[PBE+U] FeNO4 (Cmcm, No. 63): a = 4.968 Å, length of lattice vector b = 7.713 Å, lattice parameter c = 6.300 Å
[PBEsol+D3(BJ)] InS, sheet, -1.6% uniaxial strain in its plane, at right angles to a shortest lattice vector: effective mass of electrons = 0.24 mₑ
[WC] Cu2Mn2PAs (P4mm, No. 99): total magnetic moment per atom = 0.00 μ_B/atom
[r²SCAN+rVV10] Ni2Al (P-3m1, No. 164), uniaxially strained by +4.5% along [11-20]: volume per atom = 11.3 Å^3/atom
[PET-MAD-S 1.6 (machine-learned potential)] 3C-SiC (F-43m): energy relative to the R3m phase = -3.71 meV per atom
[DFT-PBEsol] Na6S5O (P31m, No. 157), +3.6% biaxial strain parallel to (0001): volume per atom = 22.4 Å^3/atom
[rev-vdW-DF2] ordered Ta0.5Nb0.5P (Imm2, No. 44), +1% biaxial strain parallel to (001): strain energy per atom = 3.878 meV per atom, ⟨σ∥⟩ (tension positive) = 3.793 GPa
[SevenNet-l3i5+D3(BJ) (machine-learned potential)] ordered GaP0.5As0.5 (P-4m2, No. 115): bulk elastic modulus = 72 GPa
[DFT-PBEsol] IrNi3GeSi3 (Pm, No. 6), +1.5% biaxial strain parallel to (001): volume per atom = 13.0 Å^3/atom
[DFT-PBE] CaTe2 (Pa-3, No. 205): Poisson's ratio (Hill) = 0.345, longitudinal wave speed cL in a polycrystal = 3.077 km/s, isotropic aggregate VS = 1.495 km/s, Debye temperature ΘD from the average sound velocity = 150.6 K
[DFT-r2SCAN] fcc cobalt, -1.2% biaxial strain parallel to (001): volume per atom = 10.7 Å^3/atom; vs measured: unstrained Co (Fm-3m): volume 11.17 Å³/atom (diffraction)
[DFT-PBEsol] NaInS2 (R-3m, No. 166), +1% biaxial strain parallel to (0001): static dielectric constant ε0 = 15.3
[PET-OMat-S (machine-learned potential)] HfCoNiSi2 (F222), F222 order: bulk elastic modulus = 179 GPa
[DFT (LDA)] ordered AlP0.5As0.5 (R3m, No. 160), under 2 GPa pressure: directionally averaged hole effective mass (harmonic mean) = 0.282 mₑ
[rSCAN] ZrSn3S8, two-dimensional crystal: directionally averaged hole effective mass (harmonic mean) = 0.392 mₑ
[MACE-MPA-0 (machine-learned potential)] HfNbGe2Si2 (C2): lowest optical phonon frequency at Γ (imaginary shown as negative) = 104.6 1/cm
[DFT-PBE] Li2YInO4 (I-4m2, No. 119): volume per atom = 12.2 Å^3/atom
[HSEsol] VSnTe4 (P2/m, No. 10) (remark: not the ground state): calculated electronic band gap = 0.00 eV
[DFT-r2SCAN] Hg3Zn3SeTe5 (P3m1, No. 156), +1% biaxial strain parallel to (0001): strain along the (0001) plane normal = -0.656 %
[DFT (LDA)] Ti2Fe4SnC (P4/mmm), at 2.5 GPa: a = 3.923 Å, lattice parameter c = 5.717 Å, calculated density = 8.489 g/cc, average nearest-neighbor distance = 2.386 Å, minimum first-shell coordination distance d_min of Ti = 2.343 Å, longest Ti bond length in the first coordination shell = 2.858 Å
[rigid-ion Morse (force field)] ilmenite-type zinc metatitanate, -2.4% biaxial strain parallel to (11-20): volume per atom = 10.0 Å^3/atom
[revTPSS] Pt4Na7Sb (R3m, No. 160), constrained to the Pt4Bi7Sb lattice: N(E) within ~0.4 eV of EF = 0.317 states/eV per atom
[DFT-r2SCAN] ordered In0.5Ga0.5P (Cm, No. 8), under 0.5 GPa pressure: directionally averaged hole effective mass (harmonic mean) = 0.212 mₑ
[DFT-PBEsol] Li2PbWO6 (P4/m, No. 83): lowest optical phonon frequency at Γ (imaginary shown as negative) = -257.4 1/cm